Lattice constant c: calculated and measured

KAlF4 (P4/mbm)
- calculated, PBEsol: 6.185 Å
- measured: 6.156 Å (diffraction)
- measured: 6.164 Å (tetragonal, neutron diffraction)
- measured: 6.157 Å (diffraction)

ErPd2Si2 (I4/mmm)
- calculated, PBEsol: 9.91 Å
- measured: 9.855 Å (diffraction)

PuNi3-type ThFe3 (R-3m)
- calculated, r²SCAN: 25.25 Å
- measured: 25.2 Å (diffraction)

Li7SbO6 (R3)
- calculated, r²SCAN: 14.49 Å
- calculated, PBEsol: 14.52 Å
- calculated, PBE: 14.71 Å
- measured: 15.084 Å (diffraction)

high-temperature hexagonal CsCuCl3 (P63/mmc)
- calculated, PBE: 6.038 Å
- measured: 6.149 Å (α, single crystal, 470 K, X-ray diffraction)
- measured: 6.15 Å (α, hexagonal perovskite, 466 K)
- measured: 6.141 Å (α, single crystal, 430 K, X-ray diffraction)

Tl6SeI4 (P4/mnc)
- calculated, HSE06: 9.988 Å
- calculated, PBE0: 10.01 Å
- calculated, r²SCAN: 9.845 Å
- measured: 9.675 Å (diffraction)
- measured: 9.68 Å

BaYFe2O5 (P4/mmm)
- calculated, PBEsol: 7.265 Å
- measured: 7.565 Å (diffraction)
- measured: 7.568 Å (diffraction)

KNi2In9 (P6/mmm)
- calculated, PBE: 4.376 Å
- calculated, PBEsol: 4.305 Å
- measured: 4.238 Å (293 K, diffraction)

BaNb3O6 (R3m)
- calculated, PBEsol: 2.854 Å
- measured: 3.495 Å (diffraction)

α-B6O
- calculated, PBE: 12.32 Å
- calculated, PBEsol: 12.26 Å
- calculated, LDA: 12.15 Å
- measured: 12.331 Å (diffraction)
- measured: 12.31 Å (rhombohedral, hexagonal axes)

rhombohedral Bi2Se3 (R-3m)
- calculated, PBEsol: 28.54 Å
- calculated, PBE: 31.49 Å
- calculated, r²SCAN: 30.22 Å
- measured: 28.676 Å (tetradymite, 298 K)
- measured: 28.636 Å (diffraction)
- measured: 28.701 Å (rhombohedral, 300 K, hexagonal setting, powder XRD)

KScO2 (R-3m)
- calculated, PBEsol: 18.2 Å
- calculated, PBE: 18.43 Å
- calculated, LDA: 17.94 Å
- measured: 18.3 Å (powder, X-ray diffraction)